cubic Mg2Rh6C (Fm-3m) | PET-MAD-S 1.6 (machine-learned potential) | lowest Γ-point phonon frequency excluding acoustic modes (imaginary reported as negative): 108.4 cm^-1
WC-type niobium mononitride, +3% shear, axes [11-20] and [1-100] | SevenNet-l3i5 (machine-learned potential) | strain energy: 4.517 meV atom⁻¹ | shear stress τ: 4.342 GPa
orthorhombic Cs2PbClI2Br3 (Fmm2) | HSE06 | formation energy: -1.20 eV/atom
rhombohedral Ti3Cr2 (R-3m) | PBEsol | volume per atom: 14.1 Å^3/atom
cubic MgHfNi2 (Fm-3m) | optB88-vdW | volume per atom: 14.8 Å^3/atom
orthorhombic AlB2N3 (Imm2), at a pressure of 4 GPa | PET-OMAD-S (machine-learned potential) | mean κ_lat (T = 300 K): 144.1 W m⁻¹ K⁻¹ | directionally averaged lattice thermal conductivity at room temperature without isotope scattering: 152.1 W m⁻¹ K⁻¹
MoNiCu (P-6m2) | PBEsol+DMFT | theoretical band gap: 0.00 eV
rhombohedral ordered In0.2Ga0.8P0.4As0.6 (R3m), at a pressure of 4 GPa | PET-OMAD-S (machine-learned potential) | lowest Γ-point phonon frequency excluding acoustic modes (imaginary reported as negative): 35.73 cm^-1
cubic Ru4NiPt3P4 (P-43m) | r2SCAN | theoretical density: 11.55 g/cm³ | average nearest-neighbor distance ⟨d_NN⟩: 2.373 Å | cell length a: 5.524 Å | avg. NN distance at the Pt site (4 neighbors): 2.412 Å
rhombohedral Pb4SnTe5 (R-3m) | r²SCAN+rVV10 | volume per atom: 33.7 Å^3/atom
AlInF4 (C2/c) | HSE06 (remark: doubtful) | lowest Γ-point phonon frequency excluding acoustic modes (imaginary reported as negative): -32.95 cm^-1
rhombohedral Ba3MgO4 (R-3c) | rigid-ion Morse (force field) | volume per atom: 18.9 Å^3/atom
rhombohedral NaSbF6 (sodium hexafluoroantimonate(V)) (R-3), at the lattice parameters of NaBiF6 | LDA (VWN) | theoretical band gap: 5.14 eV
AlZr3 (P-6m2) | LDA | volume per atom: 20.6 Å^3/atom; vs lab value: AlZr3 (Pm-3m): volume 21.18 Å³/atom (diffraction)
orthorhombic Li5AuCu4 (Cmmm) | PBEsol | volume per atom: 13.1 Å^3/atom
orthorhombic MnGaGe (Fmmm) | vdW-DF-cx (remark: doubtful: the result may owe much to the strain of another method's geometry) | net magnetic moment μ: 0.73 μB per atom; vs lab value: MnGaGe (P4/nmm): saturation moment per atom 0.5533 μB (4.2 K, saturation magnetization)